{"formula": "HgCd2ZnSe4", "sg": "I-4, #82", "xc": "r2SCAN+rVV10", "computed bandgap [eV]": 0.71}
{"formula": "InGaTeSe", "sg": "P63mc", "xc": "HSEsol", "computed bandgap [eV]": 1.26}
{"formula": "ZrCuSiAs-type LaZnAsO", "experiment": "band gap = 1.5 eV (tetragonal ZrCuSiAs-type, quoted from earlier work)", "xc": "HSE06", "computed bandgap [eV]": 1.31}
{"formula": "LiGeN", "sg": "R3m, #160", "xc": "HSE06+D3", "computed bandgap [eV]": 2.34}
{"formula": "Sc3Ni2AuSiSb2", "sg": "P3m1, #156", "xc": "r2SCAN", "computed bandgap [eV]": 0.30}
{"formula": "HgP2", "sg": "Pna21, #33", "xc": "r2SCAN+rVV10", "computed bandgap [eV]": 1.48}
{"formula": "Mg2HgCdZn2As4", "sg": "I41cd, #110", "xc": "HSE06", "computed bandgap [eV]": 0.69}
{"formula": "PbSnGe2Te4", "sg": "Cm, #8", "xc": "HSE06", "computed bandgap [eV]": 0.79}
{"formula": "CuCd2AlTe4", "sg": "I-4, #82", "xc": "HSE06 with spin-orbit coupling", "computed bandgap [eV]": 1.54}
{"formula": "Cu5AgAl6Si11P20Se4", "sg": "P1, #1", "xc": "HSE06", "computed bandgap [eV]": 2.02}
{"formula": "Cs2W6Br3Cl11", "sg": "P31c", "xc": "HSE06", "computed bandgap [eV]": 4.31}
{"formula": "VWSe2S2", "sg": "P-6m2, #187", "xc": "HSE06", "computed bandgap [eV]": 0.72}